DFT results

[DFT-PBEsol] NbSn3S7Se (space group No. 156): calculated band gap Eg = 0.00 eV
[DFT-r2SCAN] HfFe2 (space group Fd-3m), spins alternating (001) planes (remark: doubtful: it includes the strain energy of another functional's geometry): energy relative to the ferromagnetically initialized state = 380.3 meV per Fe atom
[PBE+D3(BJ)] ZnS (space group P63/mmc), started as P63/mmc: calculated Eg (direct) = 1.612 eV [experimental value: ZnS (zincblende, F-43m): band gap = 3.66 eV (300 K, direct)]
[TPSS] Mo5Ag2 (space group No. 69) (remark: doubtful: it includes the strain energy of another functional's geometry): ΔHf = 0.29 eV atom⁻¹
[DFT-PBE] PdRuFe4 (space group Cmme), +1.2% biaxial strain in the (001) plane: volume = 13.2 Å^3/atom
[GW (G₀W₀@PBE)] GaAl3As4 (space group No. 38), (100) plane strained biaxially by +2.4%, remaining dimensions unchanged: calculated band gap Eg = 1.61 eV [experimental value: unstrained Ga0.25Al0.75As (alloy, F-43m): band gap = 2.0 eV (300 K, indirect, Schottky barrier photoresponse)]
[PET-OMAD-S+D3(BJ) (machine-learned potential)] Al2TeSe (space group No. 187): ΔHf = -0.37 eV atom⁻¹
[DFT-PBEsol] Li2CuO2 (space group No. 15), -1% strain applied along the [100] axis: volume = 10.2 Å^3/atom [experimental value: unstrained Li2CuO2 (Immm): volume = 9.85 Å³/atom (diffraction)]
[DFT-PBE] t-HfO2: a = 3.589 Å, lattice parameter c = 5.228 Å, ρ_calc = 10.38 g/cc, mean nearest-neighbour distance = 2.064 Å, distance from oxygen to the closest atom in its first coordination shell = 2.064 Å, maximum first-shell O–neighbour separation r_max = 2.064 Å [experimental value: HfO2 (phase not stated): density = 10.2 g/cm³]
[DFT-PBEsol] LiMg14SbO16 (space group No. 123), +0.75% (110) biaxial strain: volume = 9.9 Å^3/atom
[r2SCAN+rVV10] Mo3RuCN3 (space group No. 156): ΔHf = -0.20 eV atom⁻¹
[WC] CsNaHI (space group No. 99): calculated band gap Eg = 3.22 eV